Calculated properties

We ran r²SCAN on TiHf$_2$NbO$_8$ (space group No. 3) (+1.5% uniaxial strain along [010]) and found that its largest single-site spin moment (m$_{max}$) is 0.520 Bohr magnetons.
We ran rev-vdW-DF2 on marcasite-type ruthenium diantimonide (space group No. 58) (-1% biaxial strain in the (001) plane) and found that its E$_{strained}$ − E$_{unstrained}$ is 4.177 meV/atom and its avg. in-plane stress (+ = tension) is -3.032 GPa.
We ran r2SCAN+rVV10 on a free-standing 2D crystal of W$_2$Se$_3$S (+2% biaxial strain in its plane) (remark: doubtful) and found that its E$_{vac}$ − E$_{VBM}$ is 5.69 eV.
We ran vdW-DF-C09 on HfPtS$_4$ (space group No. 10) (-1% biaxial strain in the (100) plane) and found that its lowest optical-branch frequency at the BZ center (negative for an imaginary mode) is -85.76 cm⁻¹.
When Ni$_3$Cu$_5$ (space group No. 10) is calculated with GGA-PBE, the enthalpy of formation is 0.03 eV atom⁻¹.
Experimentally, MnSi (P213) has a = 4.558 Å (diffraction) and a density of 5.85 g/cm³ (cubic, theoretical density). When B20 manganese monosilicide is calculated with GGA-PBEsol, the lattice parameter a is 4.472 angstrom, the volumetric mass density is 6.168 g cm⁻³, the mean distance to the closest neighbouring atom is 2.260 angstrom, the d$_{min}$(Si–first shell) is 2.260 angstrom and the maximum first-shell bond length around silicon is 2.764 angstrom.
We ran GGA-PBE on TiMg2GeS6 (space group R3) (remark: doubtful: the gap is so narrow that the bands may be inverted) and found that its hole eff. mass (directional harmonic avg.) is 0.824 m_0.
We ran GGA-PBEsol on SnCdZn$_2$O$_4$ (space group No. 6) and found that its electron effective mass m* is 0.48 m_0.
We ran PBE+D3(BJ) on W$_2$Mo$_2$S$_3$Se$_5$ (space group No. 156) and found that its enthalpy of formation is -0.75 eV atom⁻¹.
We ran MACE-MPA-0 (machine-learned potential) on Al3NPAs (space group P3m1) and found that its lowest optical-branch frequency at the BZ center (negative for an imaginary mode) is 83.48 cm⁻¹.
When Ag$_3$PTe$_4$ (space group No. 121) is calculated with PET-OMat-S (machine-learned potential), the mean atomic volume is 31.3 Å³ per atom.
We ran HSE06@PBE on Ge$_3$HfF$_{10}$ (space group No. 47) (on the lattice of Sn3HfF10) and found that its calculated minimum direct band gap is 4.519 eV.
Experiment gives unstrained WSnO4 (β, P213) an optical gap of 2.91 eV (powder, microcubes). When alpha-WSnO$_4$ (+1.2% biaxial strain in the (010) plane) is calculated with HSE06@PBE, the calculated minimum direct band gap is 2.443 eV.
When Sb$_4$Al$_2$P$_3$As$_3$ (space group No. 156) is calculated with GGA-PBE (remark: without LO-TO splitting), the ω$_{max}$(Γ) is 475 cm⁻¹.
When YGe$_2$SbTe$_5$ (space group No. 156) (P3m1 order with 10% unlike pairs) is calculated with r²SCAN (remark: doubtful: it includes the strain energy of another functional's geometry), the enthalpy of formation is -0.42 eV atom⁻¹.
We ran GGA-PBEsol on a sheet of Ga2SeS (remark: doubtful) and found that its electron affinity (EA) is 3.62 eV.
We ran r2SCANh on InSc$_2$BN$_4$ (space group No. 8) (+0.75% biaxial strain in the (010) plane) and found that its calculated band gap is 1.77 eV.
We ran MACE-MPA-0 (machine-learned potential) on In$_2$GaAlSe$_6$ (space group No. 8) (remark: without LO-TO splitting) and found that its ω$_{max}$(Γ) is 250 cm⁻¹.
We ran LAK on Al$_3$N$_2$P (space group No. 156) and found that its calculated band gap is 0.00 eV.
Measurements on YSe (Fm-3m) find a bulk modulus of 82 GPa. We ran r²SCAN on rock-salt yttrium monoselenide (space group No. 225) and found that its B$_0$ is 85 GPa.
We ran GGA-PBE on hafnium germanate (space group No. 109) and found that its volumetric mass density is 7.686 g cm⁻³, its mean distance to the closest neighbouring atom is 1.935 angstrom, its lattice parameter a is 6.629 angstrom, its c-axis length is 6.196 angstrom and its ⟨d⟩ from the Ge site to its 6 NNs is 1.957 angstrom.
We ran GGA-PBE on Li$_3$AuB$_4$C$_4$ (space group No. 10) and found that its enthalpy of formation is -0.16 eV atom⁻¹.
When PtCoGeSi (space group P21) is calculated with PET-OMat-S (machine-learned potential) (remark: without LO-TO splitting), the ω$_{max}$(Γ) is 377 cm⁻¹.
When Sr3V2O8 (space group R-3m) (-1.2% uniaxial strain along [0001]) is calculated with r²SCAN (remark: without LO-TO splitting), the ω$_{max}$(Γ) is 911 cm⁻¹.